DFT results

HSE06@PBE predicts that SiO2 (space group P6222, #180) has a theoretical band gap of 7.4 eV. In the lab, SiO2 (quartz, P3121) shows a band gap of 9.0 eV (approximate).

PBEsol gives Al6P4SbAs (space group Cm) a volume of 22 Å³/atom.

PBE+D3(BJ) gives a sheet of CoNiO4 (space group P2/m) (3 layers) a density of states within about 0.2 eV of the Fermi level of 0.453 states/eV per atom, a spin polarisation near the Fermi level of -83.88 % and a largest spin moment on one atom of 0.719 μB.

PBEsol predicts that the (11-20) face of hcp Al (space group P63/mmc, #194) (10.0 Å slab) has a density of states within about 0.2 eV of the Fermi level of 0.453 states/eV per atom.

PBEsol predicts that RbKCu2O4 (space group Amm2) (remark: doubtful) has a hole mass (harmonic mean over directions) of 2.406 m_e.

SevenNet-0 (machine-learned potential) gives the (100) face of Al5Ni (space group Cmmm, #65) (5.9 Å slab) a surface energy of 0.6 J/m2.

PBEsol predicts that InScO3 (space group R-3, #148) has a bulk modulus of 177 GPa.

PET-OMat-S (machine-learned potential) gives a Cl substitutional on Se (site 2 of 3) in W2SSe3 (space group P3m1, #156) (1 out of 12) (remark: doubtful: it includes the strain energy of another functional's geometry) a substitution energy of 0.5 eV.

PBEsol gives an Al substitutional on Ge in Ca4GeN4 (space group P21/c, #14) (1 out of 4) a substitution energy of -0.1 eV.

GFN1-xTB (tight binding) predicts that diamond cubic Si (space group Fd-3m) has a volume of 22 Å³/atom. When it is measured, the volume is 20.02 Å³/atom (298 K, diffraction).

r²SCAN gives a neutral vacancy on the Sn sublattice (6-fold site) in spinel Sn3N4 (28-atom cell, Sn-rich growth conditions) a formation energy of 7.6 eV.

HSE06@PBE gives the (111) face of SnF2 (space group Fm-3m, #225) (6.7 Å slab) an electron affinity of 1.5 eV.

optB86b-vdW gives Cd2SSe (space group R-3m, #166) (remark: doubtful) a density of states within about 0.4 eV of the Fermi level of 0.140 states/eV per atom.

rVV10 predicts that a two-dimensional structure of NiBr2 (space group R-3m, #166) (2 layers thick) has a theoretical band gap of 0.7 eV. As measured, NiBr2 (R-3m) has a band gap of 3.4 eV (film, 1 layer, 6 K, constant-current STS).

HSE06@PBE predicts that neutral Ga on the In site in AlGaIn2O6 (space group P-6m2, #187) (supercell size: 30 atoms) has a theoretical widest gap near the Fermi level of 3.089 eV and a theoretical gap between filled and empty levels of 3.089 eV.

r2SCAN+rVV10+SOC gives the (11-20) surface of K4PtPd (space group R-3m) (10.7 Å film) (remark: doubtful: it includes the strain energy of another functional's geometry) a surface energy of 0.3 J/m2.